{"compound": "monoclinic Ba8NBi4F", "space_group": "No. 12", "method": "DFT-LDA", "cell volume per atom [A^3/atom]": 36.0}
{"compound": "cubic NaSbP2", "space_group": "No. 227", "method": "SevenNet-l3i5 (machine-learned potential)", "E_form [eV/atom]": 0.88}
{"compound": "rhombohedral ordered Mg0.5Zn0.5O", "space_group": "No. 160", "system": "+2.4% biaxial strain parallel to (0001)", "method": "DFT (PBEsol)", "theoretical smallest direct gap [eV]": 1.552, "expt.": "Mg0.5Zn0.5O (alloy, P63mc): band gap = 4.5 eV (film)"}
{"compound": "wurtzite CdTe", "space_group": "No. 186", "method": "Stillinger-Weber (force field)", "c44 [GPa]": 18.20, "ν_H": 0.298, "polycrystalline P-wave velocity [km/s]": 3.436, "shear sound speed (polycrystalline) [km/s]": 1.844, "θ_D^el [K]": 189.3, "expt.": "CdTe (F-43m): Debye temperature = 158 K (from elastic constants, from measured elastic constants); CdTe (zincblende, F-43m): Poisson's ratio = 0.41, longitudinal speed of sound = 3.4 km/s (300 K), transverse speed of sound = 1.7 km/s (300 K)"}
{"compound": "orthorhombic Ru3IrO8", "space_group": "No. 65", "method": "GFN1-xTB (tight binding)", "K_0 [GPa]": 172}
{"compound": "rhombohedral Al4Hf3C6", "space_group": "No. 166", "system": "+1.5% biaxial strain parallel to (0001)", "method": "PET-OMat-S (machine-learned potential)", "energy relative to the unstrained structure [meV per atom]": 7.689, "mean in-plane stress σ_∥ (positive = tensile) [GPa]": 6.658}
{"compound": "monoclinic MgP2TiTe6", "space_group": "No. 5", "method": "PBE+D3(BJ)", "remark": "not the ground state", "density of states at the Fermi level [states/eV per atom]": 0.558, "spin polarization ratio near the Fermi energy [%]": 47.89, "largest local spin magnetic moment μ_spin [μ_B]": 0.455}
{"compound": "monoclinic ordered ZrS0.5Se1.5", "space_group": "No. 5", "system": "lattice parameters set to Sn2SSe3 values", "method": "DFT (PBE)", "effective mass of electrons [m0]": 1.10}
{"compound": "tetragonal Mg2CdZnO4", "space_group": "No. 123", "system": "-1.5% biaxial strain parallel to (001)", "method": "DFT (PBEsol)", "length of lattice vector a [Å]": 4.334, "c-axis lattice parameter [Å]": 4.463, "mass density [g/cm³]": 5.751, "average distance from each atom to its closest neighbor [Å]": 2.167, "minimum distance from Mg to its nearest neighbors [Å]": 2.167, "maximum first-shell bond length around magnesium [Å]": 2.232}
{"compound": "trigonal SnMoSeTe3", "space_group": "No. 156", "method": "r²SCAN+rVV10", "remark": "doubtful: it includes the strain energy of another functional's geometry", "E_form [eV/atom]": -0.14}
{"compound": "tetragonal Sr2HfTiO6", "space_group": "No. 99", "system": "+4.5% biaxial strain parallel to (001)", "method": "MACE-MPA-0+D3(BJ) (machine-learned potential)", "cell volume per atom [A^3/atom]": 14.0}
{"compound": "tetragonal HfVO4", "space_group": "No. 119", "method": "DFT (PBE)", "magnetic moment [μ_B/atom]": 0.17}
{"compound": "AlScFe2O6", "space_group": "R3", "method": "mBJ", "largest local spin magnetic moment μ_spin [μ_B]": 4.041}
{"compound": "trigonal In4GaAlN6", "space_group": "No. 156", "method": "PW91", "remark": "doubtful: it includes the strain energy of another functional's geometry", "E_form [eV/atom]": -0.19}
{"compound": "trigonal BAl2As3", "space_group": "No. 156", "method": "DFT (PBEsol)", "Voigt–Reuss–Hill shear modulus [GPa]": 46.91, "Hill Young's modulus E_H [GPa]": 118.2, "c11 [GPa]": 142.1, "c12 [GPa]": 45.75, "c13 [GPa]": 44.39}
{"compound": "NiAs-type CrTe", "method": "DFT (PBE)", "remark": "not the ground state", "density of electronic states g(E) within roughly 0.2 eV on either side of the Fermi level [states/eV per atom]": 1.252, "largest local spin magnetic moment μ_spin [μ_B]": 3.316, "expt.": "ordered moment = 2.45 μB (NiAs type, for Cr)"}